Simulation summary

formula; symmetry; system; functional; V/N [A^3/atom]; observed
Zr2W3TiC6; P4mm; (100) plane strained biaxially by -1%; r²SCAN; 11; -
Pb3CdSe4; P4/mmm; -3% uniaxial strain along [110]; PET-MAD-S 1.6 (machine-learned potential); 27; -
Sc3AlO; Pm-3m; (111) plane strained biaxially by +1.5%; r²SCAN-L; 17; -
PtIrNi; P3m1; -; PBEsol; 13; -
MnTe; P63/mmc; -2% biaxial strain in the (0001) plane; PBEsol; 21; unstrained MnTe (P63/mmc): volume = 25.08 Å³/atom (diffraction)
CoTeCl; P21/m; -; r²SCAN+rVV10; 22; -
Nb11Ta; Cmmm; at a pressure of 3 GPa; GFN1-xTB (tight binding); 18; -
ScAl2Ga2N5; Imm2; -; PET-OMAD-S (machine-learned potential); 12; -